Computed values

## TaVO5 (space group Pmm2, #25)
r²SCAN results
unit-cell edge length a: 3.719 Å
cell length b: 12.41 Å
unit cell dimension c: 3.931 Å

## 1T-VTe2 (space group P-3m1, #164)
PBE+D3(BJ) results
unit-cell edge length a: 3.570 Å
unit cell dimension c: 6.332 Å
crystallographic density Dx: 7.273 g cm⁻³
average nearest-neighbor distance: 2.673 Å
mean spacing of neighbouring layers: 6.332 Å
experiment: a = 3.689, c = 6.405 Å (CdI2 type)

## Be (space group P6_3/mmc, #194)
GGA-PBE results
unit-cell edge length a: 2.277 Å
unit cell dimension c: 3.571 Å
crystallographic density Dx: 1.866 g cm⁻³
average nearest-neighbor distance: 2.217 Å
smallest interatomic separation: 2.217 Å
experiment: a = 2.286, c = 3.583 Å (hcp, 291 K), density = 1850 kg/m³ (at STP)

## InZrCN, (110)-oriented film, around 9 Å in thickness, indices relative to the ordered structure's axes
GGA-PBE results
unit-cell edge length a: 4.627 Å
cell length b: 4.948 Å
average nearest-neighbor distance: 2.212 Å
distance between the outermost atomic planes: 7.229 Å

## TiGeSi2O8 (space group Immm)
r²SCAN results
unit-cell edge length a: 5.593 Å
cell length b: 6.121 Å
unit cell dimension c: 6.198 Å

## Al2PAs (space group R3m), S substituting for P, under +1.2% of biaxial strain in the (0001) plane ({111} on the underlying cubic axes), 1 in 7
GGA-PBEsol results
unit-cell edge length a: 3.989 Å
unit cell dimension c: 19.07 Å
mean distance between the dopant and its 4 nearest neighbours: 2.468 Å
relative change in volume per atom: -0.633 %

## TaNbP2 (space group Cm), W substituting for Nb (site 1 of 3), 1 in 9
r²SCAN results
unit-cell edge length a: 15.14 Å
cell length b: 3.326 Å
unit cell dimension c: 9.978 Å
mean distance between the dopant and its 6 nearest neighbours: 2.506 Å
relative change in volume per atom: -0.643 %

## hexagonal Ta5Si3 (space group P6_3/mcm, #193)
GGA-PBE results
unit-cell edge length a: 7.520 Å
unit cell dimension c: 5.271 Å
experiment: a = 7.47, c = 5.23 Å (D8_8)

## CrSBr (space group Pmmn, #59)
rev-vdW-DF2 results
unit-cell edge length a: 3.521 Å
cell length b: 4.708 Å
unit cell dimension c: 7.978 Å
crystallographic density Dx: 4.117 g cm⁻³
average nearest-neighbor distance: 2.422 Å
mean spacing of neighbouring layers: 7.978 Å
experiment: a = 3.513, b = 4.746, c = 7.917 Å (single crystal, 15 K, synchrotron single-crystal X-ray diffraction, on the paper's own axes), density = 4.099 g/cm³ (single crystal, 294 K, X-ray density, single-crystal X-ray diffraction)

## MoTaS4 (space group P-6m2, #187)
PBE+D3(BJ) results
unit-cell edge length a: 3.228 Å
unit cell dimension c: 12.00 Å

## Li4NI (space group R-3m, #166), point defect Ni(Li) (4-fold site), doped with 6.25% nickel
GGA-PBE results
unit-cell edge length a: 3.869 Å
unit cell dimension c: 21.76 Å
mean dopant–nearest-neighbour distance: 1.780 Å
relative change in volume per atom: -0.670 %

## Ge3Si (space group P3m1, #156), point defect As(Ge) (site 4 of 6), doped with 16.7% arsenic
GGA-PBEsol results
unit-cell edge length a: 4.023 Å
unit cell dimension c: 12.75 Å
mean distance between the dopant and its 4 nearest neighbours: 2.462 Å
relative change in volume per atom: 1.765 %

## Sb4SeTe5 (space group P2/m)
rev-vdW-DF2 results
unit-cell edge length a: 7.388 Å
cell length b: 4.271 Å
unit cell dimension c: 10.37 Å
lattice angle β of the conventional cell: 103.5 degrees

## Ga3As2Sb (space group P3m1)
GGA-PBE results
unit-cell edge length a: 4.189 Å
unit cell dimension c: 20.52 Å

## GeSi3 (space group C2/m, #12)
LDA results
unit-cell edge length a: 12.79 Å
cell length b: 3.863 Å
unit cell dimension c: 6.683 Å

## GaAlAsSb (space group R3m, #160)
GGA-PBE results
unit-cell edge length a: 4.246 Å
unit cell dimension c: 20.77 Å

## Pb2STe (space group R-3m, #166), point defect Bi(Te), substitution level 1/7
GGA-PBEsol results
unit-cell edge length a: 4.359 Å
unit cell dimension c: 21.36 Å
mean distance between the dopant and its 6 nearest neighbours: 3.188 Å
relative change in volume per atom: -0.087 %

## CuPt-ordered InGaSb2, point defect Sn(In), substitution level 1/7
GGA-PBE results
unit-cell edge length a: 4.560 Å
unit cell dimension c: 22.37 Å
mean distance between the dopant and its 4 nearest neighbours: 2.868 Å
relative change in volume per atom: 0.818 %

## Zr2TiPtSi4 (space group Pm, #6)
GGA-PBE results
unit-cell edge length a: 5.040 Å
cell length b: 3.756 Å
unit cell dimension c: 7.133 Å
lattice angle β of the conventional cell: 90.89 degrees

## PtAu3 (space group C2/m, #12)
GGA-PBEsol results
unit-cell edge length a: 9.443 Å
cell length b: 2.847 Å
unit cell dimension c: 4.953 Å
crystallographic density Dx: 19.90 g cm⁻³
average nearest-neighbor distance: 2.828 Å
lattice angle β of the conventional cell: 99.93 degrees

## HfO2 (space group P4_2/nmc, #137), point defect Nb(Hf), -2% biaxial strain in the (001) plane, 1/8 doping
GGA-PBEsol results
unit-cell edge length a: 3.481 Å
unit cell dimension c: 5.179 Å
mean distance between the dopant and its 4 nearest neighbours: 2.000 Å
relative change in volume per atom: -0.440 %

## WVS2Se2 (space group P-6m2), As substituting for S, 1 in 8
PBE+D3(BJ) results
unit-cell edge length a: 3.225 Å
unit cell dimension c: 12.12 Å
mean distance between the dopant and its 3 nearest neighbours: 2.552 Å
relative change in volume per atom: -0.368 %

## Hf2ZrTiO8 (space group Cm, #8)
GGA-PBE results
unit-cell edge length a: 11.14 Å
cell length b: 3.974 Å
unit cell dimension c: 7.912 Å

## Ba2TaSnO6 (space group P4/mmm, #123), point defect H(O) (next to 2 Ta), doped with 8.33% hydrogen
GGA-PBEsol results
unit-cell edge length a: 4.186 Å
unit cell dimension c: 8.396 Å
mean distance between the dopant and its 2 nearest neighbours: 2.140 Å
relative change in volume per atom: 1.870 %

## NbWGe2Si2 (space group Cm, #8)
GGA-PBEsol results
unit-cell edge length a: 8.793 Å
cell length b: 3.283 Å
unit cell dimension c: 6.567 Å
crystallographic density Dx: 9.025 g cm⁻³
average nearest-neighbor distance: 2.663 Å
lattice angle β of the conventional cell: 111.8 degrees

## SnPbS2 (space group P4/mmm, #123)
GGA-PBEsol results
unit-cell edge length a: 4.120 Å
unit cell dimension c: 5.835 Å
crystallographic density Dx: 6.539 g cm⁻³
average nearest-neighbor distance: 2.913 Å
average nearest-neighbor distance around S (CN = 6): 2.915 Å
experiment: SnPbS2 (teallite, Pnma): density = 6.501 g/cm³

## SnPb3TeSe3 (space group Cm, #8)
GGA-PBE results
unit-cell edge length a: 9.020 Å
cell length b: 8.907 Å
unit cell dimension c: 6.269 Å

## Mg2BiSbN4 (space group I-4m2, #119)
GGA-PBEsol results
unit-cell edge length a: 4.585 Å
unit cell dimension c: 9.398 Å
crystallographic density Dx: 7.319 g cm⁻³
average nearest-neighbor distance: 2.286 Å
average nearest-neighbor distance around Mg (CN = 6): 2.308 Å

## Pb2SeTe (space group R-3m, #166), point defect Bi(Pb), substitution level 1/14
GGA-PBEsol results
unit-cell edge length a: 4.426 Å
unit cell dimension c: 21.78 Å
mean distance between the dopant and its 6 nearest neighbours: 3.072 Å
relative change in volume per atom: -0.104 %

## In2S3 (space group R-3c), Mg substituting for In, 1 in 12
GGA-PBE results
unit-cell edge length a: 6.630 Å
unit cell dimension c: 17.84 Å
mean distance between the dopant and its 6 nearest neighbours: 2.612 Å
relative change in volume per atom: -0.687 %

## WMoN2 (space group Cm, #8)
GGA-PBEsol results
unit-cell edge length a: 5.699 Å
cell length b: 17.11 Å
unit cell dimension c: 2.845 Å

## K4HgP2 (space group R-3m), Ba substituting for K (9-fold site), under +0.8% of biaxial strain in the (0001) plane, 6.25% Ba
GGA-PBEsol results
unit-cell edge length a: 5.654 Å
unit cell dimension c: 27.00 Å
mean distance between the dopant and its 9 nearest neighbours: 3.561 Å
relative change in volume per atom: 0.737 %